formula  symmetry  case  functional  result  lab value
trigonal Sc3URe8  P3m1  neutral missing rhenium atom (site 3 of 4), 36 atoms per supercell, pure elements as reference  DFT-PBEsol  E_f 2.90 eV  -
orthorhombic CsPb2Cl5  Immm  (1 0 0) surface plane, 4.3 Å thick film  DFT-HSE06  calculated E_g 4.59 eV  CsPb2Cl5 (I4/mcm): optical gap 4.27 eV (from a direct Tauc plot, at an unstated temperature, by optical absorption, on a thin single-crystal plate)